Computed values

We ran HSE on monoclinic BeSi4O9 (C2) (carriers: electrons) and found that its min[E_CB2(k) − E_CB1(k)] for k near the CBM (HSE06, up to 5 eV) is 0.84 eV.

We ran HSE on cubic ordered Mg0.75Zn0.25O (I-43m) and found that its E_form is -2.5 eV atom⁻¹.

When trigonal Mn2Au2OS3 (P3m1) is calculated with r²SCAN, the average volume per atom is 18 Å³ per atom.

We ran r²SCAN on the (211) surface of Co12Pt17 (I-43m) and found that its surface energy is 2.1 J/m2.

We ran r²SCAN on monoclinic LaTaOF6 (P21) and found that its calculated Eg is 5.4 eV.

In the lab, MgTa2O6 (P42/mnm) shows a bulk modulus of 205.8 GPa (powder, high-pressure synchrotron X-ray diffraction). When orthorhombic magnesium tantalate (Pbcn) is calculated with r²SCAN, the incompressibility is 156 GPa.

When monoclinic GeV2MoO10 (P21) is calculated with r2SCAN+U, the E_form is -2.1 eV atom⁻¹.

When cubic titanium iron antimonide (Ti4Fe5Sb4) (P-43m) (compare: mixture) is calculated with PBEsol against the same mixture relaxed again, the ΔE vs. competing-phase mixture (PBEsol) is -95 meV atom⁻¹.